PBEsol gives intermetallic NiPdIn2 in No. 12 (on the lattice of NiAuIn2) a mean NN distance of 2.670 Å and an average Pd-site bond length (10 nearest neighbors) of 2.758 Å.
PBE+D3(BJ) gives ordered CaS0.5Se0.5 in No. 166 a computed Eg^dir of 3.025 eV.
PBEsol gives the yttrium scandium gallium nitride YSc3Ga3N7 in No. 160 (on the lattice of YSc3In3N7) a mean NN distance of 2.279 Å and an average Ga-site bond length (6 nearest neighbors) of 2.266 Å.
PBEsol predicts that the gallium antimonide GaSb in No. 166 (at 2 GPa) has a cell volume per atom of 22.2 Å3/atom.
LDA gives the potassium aluminum molybdenum oxide KAlMo2O8 in No. 164 a computed Eg^dir of 3.791 eV.
r2SCAN gives the magnesium zinc tin oxide MgZnSn2O6 in No. 146 an electron effective mass m* of 0.27 m_e.
PBE predicts that K2GeBr6 in No. 14 (remark: doubtful) has a hole effective mass mh* harmonically averaged over directions of 2.791 m_e.
PBE predicts that ZnPb2S2Se in No. 156 has an electron effective mass m* of 0.27 m_e.
PBE gives the scandium oxide Sc2O3 in No. 167 (at 2 GPa) (remark: doubtful) a hole effective mass mh* harmonically averaged over directions of 1.397 m_e.
PBE+U predicts that the cadmium nickel oxide Cd7NiO8 in No. 8 has a net magnetic moment μ of 0.13 μB per atom.
PBEsol predicts that In5P3As2 in R3m (-1.2% biaxial strain in the (0001) plane) has a (0001) out-of-plane strain of 0.739 %.
PET-OMat-S (machine-learned potential) predicts that the nickel cadmium sulfide Ni3Cd3S4 in No. 6 has a Hill-averaged shear modulus GH of 14.84 GPa, a Hill-averaged Young's modulus of 40.62 GPa, a Voigt-Reuss-Hill Poisson ratio ν_VRH of 0.368, a speed of sound (longitudinal, polycrystalline) of 3.687 km/s, a transverse wave speed cT in a polycrystalline solid of 1.683 km/s and an elastic-constant Debye temperature TD of 206.9 K.
PBE+D3(BJ) gives ReWS2Se2 in No. 187 a density of 8.761 g/cc, a mean NN distance of 2.460 Å, a lattice parameter a of 3.262 Å, a unit cell dimension c of 12.18 Å and an average W-site bond length (6 nearest neighbors) of 2.531 Å.
HSE06@PBE gives Ge8SSe4Te3 in No. 6 (+1.5% uniaxial strain along [010]) a computed band gap of 0.85 eV.
WC gives HgZnS2 in P63mc (+2.4% uniaxial strain along [11-20]) a strain energy per atom of 1.733 meV atom⁻¹ and a uniaxial stress (+ tensile, − compressive) of 1.032 GPa.
SevenNet-0 (machine-learned potential) gives the calcium vanadium oxide CaV2O6 in No. 225 a speed of sound (longitudinal, polycrystalline) of 9.087 km/s, a transverse wave speed cT in a polycrystalline solid of 4.917 km/s and an elastic-constant Debye temperature TD of 717.5 K.
r2SCAN predicts that BaFe2PbO6 in P4/mmm (-0.8% biaxial strain in the (001) plane) has a computed band gap of 0.00 eV.
optB88-vdW gives LiSrZrNbO6 in F-43m a lowest optical phonon frequency at Γ (imaginary shown as negative) of -215.9 cm^-1.
LDA predicts that AuSe2NbO7 in No. 63 has an electron effective mass m* of 0.64 m_e.
HSE06 predicts that In6PNAs2Sb2 in No. 8 (+1.2% shear strain between [100] and [010]) has a computed band gap of 0.00 eV.
HSE06@PBE gives ordered Ge0.5Si2.5N4 in No. 6 (-0.8% biaxial strain in the (010) plane) a computed Eg^dir of 5.866 eV.
LDA predicts that ordered GeS0.5Te0.5 in No. 6 (+1.6% biaxial strain in the (001) plane, other dimensions held) has a strain energy per atom of 4.526 meV atom⁻¹ and a mean in-plane stress (negative in compression) of 1.879 GPa.
MS2 predicts that GaAl2As3 in P3m1 (+0.8% uniaxial strain along [1-100]) has a cell volume per atom of 23.1 Å3/atom.
LDA gives bcc Fe in No. 229 (+2.25% uniaxial strain along [110], other dimensions held) an electronic DOS g(EF) of 1.016 states/eV per atom, an average Fermi velocity of 4.176 10⁵ m/s, a spin polarisation in the vicinity of the Fermi level of 35.90 %, a maximum atom-resolved spin moment of 1.962 μB and a uniaxial stress (+ tensile, − compressive) of 8.849 GPa. When unstrained Fe (Im-3m) is measured, the ordered moment is 2.2 μB (for Fe, neutron scattering).